First-principles data

## alpha-Bi$_2$O$_3$ [No. 14]
r2SCAN+D4 results
length of lattice vector a: 5.861 Å
b-axis length: 8.125 Å
c lattice constant: 7.471 Å
lattice angle β: 112.83 deg
expt.: a = 5.849, b = 8.164, c = 7.504 Å (alpha, monoclinic, 300 K, synchrotron powder XRD, on the paper's own axes)

## Pd$_2$HfGa [No. 225]
BEEF-vdW results
cell volume per atom: 16.8 Å³ per atom

## InSb-I, r2SCAN+rVV10 optimized structure
HSE06 with spin-orbit coupling results
theoretical band gap: 0.10 eV
expt.: band gap 0.18 eV (zincblende, 298 K)

## AgSbO3 [Fd-3m]
RPBE results
E$_{form}$: -0.82 eV/atom

## CoSb3 [Im-3]
MS2 results
length of lattice vector a: 9.018 Å
expt.: a = 9.036 Å (skutterudite)

## lawrencite (FeCl$_2$)
r²SCAN results
Fe spin magnetic moment m$_s$: 3.54 μB
expt.: ordered moment 4.4 μB (hexagonal, for Fe, neutron diffraction)

## LiGaS2 [Pna21]
PBEsol results
cell volume per atom: 19.8 Å³ per atom
expt.: volume 19.90 Å³/atom (diffraction)

## alpha-Ta5Si3 [I4/mcm]
LDA results
length of lattice vector a: 6.464 Å
c lattice constant: 11.725 Å
expt.: a = 9.86, c = 5.05 Å (tetragonal)

## cubic SrF2 [Fm-3m]
B3LYP results
theoretical lowest direct bandgap: 9.17 eV

## CrB-type NbB
SCAN results
longitudinal sound speed c$_l$: 8.48 km s⁻¹
transverse elastic wave velocity: 5.20 km s⁻¹
Debye temperature: 758 K
expt.: Debye temperature 566 K (0 K)

## HoFeO3 [Pnma]
r2SCAN0 results
E$_{form}$: -3.07 eV/atom
expt.: formation enthalpy -1364 kJ/mol, or -2.828 eV/atom (298.15 K, solid-state electrochemical cells and DSC)

## goslarite (ZnSO$_4$·7H$_2$O)
B3LYP results
E$_{form}$: -1.13 eV/atom
expt.: formation enthalpy -1.181 eV/atom (orthorhombic)

## RbSn$_2$Br$_5$ [No. 140]
PBE+D3 results
length of lattice vector a: 8.324 Å
c lattice constant: 14.705 Å
expt.: a = 8.433, c = 14.735 Å (tetragonal, (NH4)Pb2Br5 type, 295 K, neutron powder diffraction)

## NbCo$_3$ [No. 186]
PBE0 results
cell volume per atom: 13.2 Å³ per atom

## AlSb [No. 216]
PBE results
longitudinal sound speed c$_l$: 4.64 km s⁻¹
transverse elastic wave velocity: 2.67 km s⁻¹
Debye temperature: 281 K
expt.: longitudinal speed of sound 4.85 km/s (298 K), transverse speed of sound 2.84 km/s, Debye temperature 292 K

## USi$_3$ [No. 221]
LAK results
U spin magnetic moment m$_s$: 1.37 μB